{"formula": "CdMnS₂", "sg": "P3m1, trigonal", "xc": "PBE+U", "remark": "not the ground state", "magnetic moment per atom [μB per atom]": 1.25}
{"formula": "CdS", "sg": "F4̄3m, cubic", "case": "using the CdSe cell parameters", "xc": "PET-OMAD-S (machine-learned potential)", "bulk modulus [GPa]": 33, "measured": "unstrained CdS (wurtzite, P63mc): bulk modulus = 62 GPa (298 K)"}
{"formula": "MgO₂Zn", "sg": "P3m1, trigonal", "case": "17% unlike-species pairs, P3m1 ordering", "xc": "PBEsol", "unit-cell edge length a [angstrom]": 3.263, "length of lattice vector c [angstrom]": 15.44, "ρ [g/cc]": 4.258, "mean nearest-neighbour distance [angstrom]": 1.973}
{"formula": "zinc-blende GaN", "sg": "F4̄3m, cubic", "case": "+3% [111] uniaxial strain", "xc": "PBE", "unit-cell edge length a [angstrom]": 4.582, "ρ [g/cc]": 5.787, "mean nearest-neighbour distance [angstrom]": 1.976, "min. Ga–1NN distance [angstrom]": 1.976, "maximum first-shell bond length around gallium [angstrom]": 2.008, "average lateral strain [%]": -0.449, "measured": "unstrained GaN (3C, F-43m): a = 4.52 Å (298 K); unstrained GaN (zincblende, F-43m): density = 6.095 g/cm³"}
{"formula": "B2 CuZn", "xc": "PBE", "electronic density of states near the Fermi level (within about 0.2 eV) [states/eV per atom]": 0.252, "average Fermi velocity [10⁵ m/s]": 13.40, "Drude plasma energy ħω_p averaged over directions [eV]": 9.580, "⟨ρλ⟩ (orientational average) [10⁻¹⁶ Ω m²]": 7.239}
{"formula": "Ge₂O₆TiZr", "sg": "P4mm, tetragonal", "xc": "SCAN", "conduction-band effective mass [m₀]": 0.43}
{"formula": "HfPtS₂Se₂", "sg": "P3m1, trigonal", "xc": "PBE+D3(BJ)", "cell volume per atom [Å3/atom]": 21.7}
{"formula": "L12 Ga₃Sc", "sg": "Pm3̄m, cubic", "xc": "PET-OMAD-S (machine-learned potential)", "cell volume per atom [Å3/atom]": 16.5, "measured": "volume = 17.17 Å³/atom (diffraction)"}
{"formula": "CdMgS₄Zn₂", "sg": "Pm, monoclinic", "xc": "PET-OMAD-S+D3(BJ) (machine-learned potential)", "remark": "without LO-TO splitting", "highest phonon wavenumber at q = 0 (without LO–TO splitting) [1/cm]": 381}
{"formula": "In2PAs", "sg": "I-42d", "case": "+0.5% uniaxial strain along [001]", "xc": "PBE", "unit-cell edge length a [angstrom]": 6.061, "length of lattice vector c [angstrom]": 12.19, "ρ [g/cc]": 4.977, "mean nearest-neighbour distance [angstrom]": 2.610, "min. As–1NN distance [angstrom]": 2.671, "maximum first-shell bond length around arsenic [angstrom]": 2.671}
{"formula": "SnGe3Se2Te2", "sg": "Pm", "xc": "LDA", "cell volume per atom [Å3/atom]": 24.8}
{"formula": "HfS₂", "case": "isolated sheet, uniaxial strain of +4% parallel to the shortest primitive vector, no Poisson relaxation", "xc": "PBEsol", "ionization potential (IP) [eV]": 6.34}
{"formula": "ferrite (Fe)", "xc": "PBE", "electronic density of states near the Fermi level (within about 0.2 eV) [states/eV per atom]": 0.965, "average Fermi velocity [10⁵ m/s]": 3.970, "spin polarization near the Fermi level [%]": 45.85, "maximum local spin moment [μ_B]": 2.200, "measured": "ordered moment = 2.2 μB (bcc, for Fe, 0 K, neutron diffraction)"}
{"formula": "CoFeMn₂", "sg": "Pmmm, orthorhombic", "case": "biaxially strained by +1% in the (001) plane", "xc": "MEAM (force field)", "remark": "doubtful: it relaxed to a cell whose proportions differ from the given one's by over 8%", "cell volume per atom [Å3/atom]": 11.9}
{"formula": "AlB3N4", "sg": "Imm2", "case": "at 1 GPa", "xc": "PBE+D3(BJ)", "cell volume per atom [Å3/atom]": 10.0}
{"formula": "F₄H₃K", "sg": "R3̄c, rhombohedral", "case": "+1.5% [11̄00] uniaxial strain", "xc": "PBE", "conduction-band effective mass [m₀]": 0.61}